{"formula": "boron nitride", "sg": "Fmm2", "case": "+1.5% shear strain between [100] and [010]", "xc": "HSE06", "remark": "doubtful: the k-points may have missed a band edge, or a crossing of bands", "theoretical minimum direct energy gap [eV]": 5.891, "lab value": "BN (hexagonal (layered), P63/mmc): smallest direct gap = 6.42 eV (film, 300 K, photocurrent excitation spectroscopy)"}
{"formula": "Cd3HgS4", "sg": "Amm2", "case": "-1.5% biaxial strain in the (010) plane", "xc": "HSE06", "theoretical minimum direct energy gap [eV]": 1.772, "median photon energy hν for optical transitions [eV]": 6.757, "strain energy [meV atom⁻¹]": 3.444, "average in-plane stress (σxx + σyy)/2 (tensile > 0) [GPa]": -1.275}
{"formula": "cesium hexafluoroaluminate", "sg": "I4/m", "xc": "HSE06", "theoretical minimum direct energy gap [eV]": 8.466}
{"formula": "CsBiSe₂", "sg": "R3m", "xc": "evGW0@PBEsol", "theoretical minimum direct energy gap [eV]": 2.032}